Computed values

According to LDA, the (001) face of Zr2ScC3 in I4/mmm, no. 139 (t_film = 6.9 Å) has a workfunction of 4.7 eV.

According to GGA-PBEsol, the (001) face of Ti2C (dititanium carbide) in Fd-3m, no. 227 (t_film = 8.5 Å) has an average nearest-neighbor distance ⟨dNN⟩ of 2.071 Å, a separation of the film's two opposite outermost atomic planes of 6.569 Å and a shortest interatomic distance of 2.061 Å.

At the GGA-PBEsol level, the point defect Ba_K (6-fold site) in GaK3O3 in C2/m, no. 12 (substitution level 1/12) shows a cell length a of 7.151 Å, a b-axis lattice constant of 11.23 Å, a c lattice constant of 6.472 Å and a relative variation of the volume per atom of 3.565 %.

According to r²SCAN, the point defect F_O (next to 2 Ti) in Ti2PbBaO6 in I4mm, no. 107 (substitution level 1/24) (remark: doubtful: it includes the strain energy of another functional's geometry) has a ΔE_sub of -0.2 eV.

According to AM05, the point defect Pb_Ga in GaInS3 in R3c, no. 161 (substitution level 1/8) (remark: doubtful: it includes the strain energy of another functional's geometry) has a ΔE_sub of 1.3 eV.

According to r²SCAN, Bi2Sb4Se6Te3 in C2/m, no. 12 has a harmonic mean of the directional hole effective masses of 0.313 mₑ.

At the LDA level, Ag3Hg in Pm-3m, no. 221 shows a cell length a of 4.071 Å, a density of 12.90 g cm⁻³, an average nearest-neighbor distance ⟨dNN⟩ of 2.879 Å and a shortest interatomic distance of 2.879 Å. When Ag3Hg (luanheite) is measured, the density is 12.57 g/cm³ (from X-ray cell).

At the PBE+D3(BJ) level, a neutral S vacancy (site 2 of 3) in Hf2S3Te in P3m1 (24-atom cell) shows an average DOS within approximately ±0.4 eV of the Fermi level of 0.348 states/eV per atom.

At the GGA-PBEsol level, the point defect Mg_Sc (site 2 of 2) in Sc2S3 (scandium(III) sulfide) in Fddd, no. 70 (substitution level 1/16) shows a cell length a of 7.308 Å, a b-axis lattice constant of 10.29 Å, a c lattice constant of 21.81 Å, a mean dopant–neighbour distance over the 6 closest atoms of 2.581 Å and a relative variation of the volume per atom of -0.275 %.

At the GGA-PBEsol level, BaCaSr2Zr4O12 in Imm2 shows an average volume per atom of 14 A^3/atom.

According to GGA-PBEsol, the point defect Ni_Sc in B2 AlSc (substitution level 1/16) has an average DOS within approximately ±0.4 eV of the Fermi level of 0.512 states/eV per atom.

At the r²SCAN+rVV10 level, MoSiC2 in P63mc, no. 186 (remark: doubtful: the average over energy may be far from the value at the Fermi level itself, and can even change the other way) shows an average DOS within approximately ±0.4 eV of the Fermi level of 0.469 states/eV per atom.

According to MS2, Mg2Au3 in P-3m1, no. 164 has an average DOS within approximately ±0.4 eV of the Fermi level of 0.327 states/eV per atom.

At the GGA-PBEsol level, the (100) surface of In5N2P3 in Imm2 (5.8 Å film) shows a CBM depth below vacuum of 4.4 eV.

At the GGA-PBEsol level, the (110) face of PdNbY in I4mm, no. 107 (t_film = 4.6 Å) shows a workfunction of 3.1 eV.

According to r²SCAN, a neutral Si-on-Os antisite in FeSi-type OsSi in P213 (32-atom cell) has a calculated maximum gap around the Fermi energy of 0.210 eV and a calculated gap between the highest occupied and lowest unoccupied levels of 0.000 eV. In experiments on undoped OsSi (cubic, P213), the band gap is 0.34 eV.

According to LDA, N substituting for C (site 6 of 6) in TiSiC2 in P3m1 (1 in 24) (remark: doubtful) has a total magnetic moment per cell of 0.002 μ_B and a largest single-site spin moment (m_max) of 0.000 μ_B.

At the MS2 level, the (100) surface of LaSbTe in P4/nmm (10.9 Å film) shows a workfunction of 4.4 eV.

At the MACE-MPA-0+D3(BJ) (machine-learned potential) level, TiZrSi2N4O2 in P1, no. 1 (remark: doubtful: the cell and its end members may not have kept one structure) shows a mixing enthalpy with respect to Cc TiSiN2O and Cc ZrSiN2O of 4.308 meV per atom.

According to GGA-PBEsol, hcp iron has an average volume per atom of 10 A^3/atom. Measurements on Fe (Im-3m) find a volume of 11.76 Å³/atom (298 K, diffraction).

According to HSE06@PBE, the (11-20) face of CuPt-ordered GaP0.5As0.5 (t_film = 4.0 Å) has an ionisation energy of 5.8 eV.

At the GGA-PBEsol level, OsRu3P8 in C2/m shows a harmonic mean of the directional hole effective masses of 0.341 mₑ, an isotropic shear modulus μ (Hill approximation) of 151.6 GPa, a Hill-averaged Young's modulus of 367.5 GPa, a highest Gamma-point phonon wavenumber of the calculated cell of 518.0 1/cm, a mixing enthalpy with respect to Pnnm RuP2 and Pnnm OsP2 of -0.980 meV per atom and an isotropic Poisson ratio (VRH) of 0.212.

According to GGA-PBE, the point defect W_Zr in Zr2CSe in R-3m, no. 166 (substitution level 1/14) has an average DOS within approximately ±0.4 eV of the Fermi level of 0.349 states/eV per atom.

At the r²SCAN level, Ta substituting for Na in BaNaP6 in Cm (1 in 4) (remark: doubtful: it includes the strain energy of another functional's geometry) shows a ΔE_sub of 1.4 eV.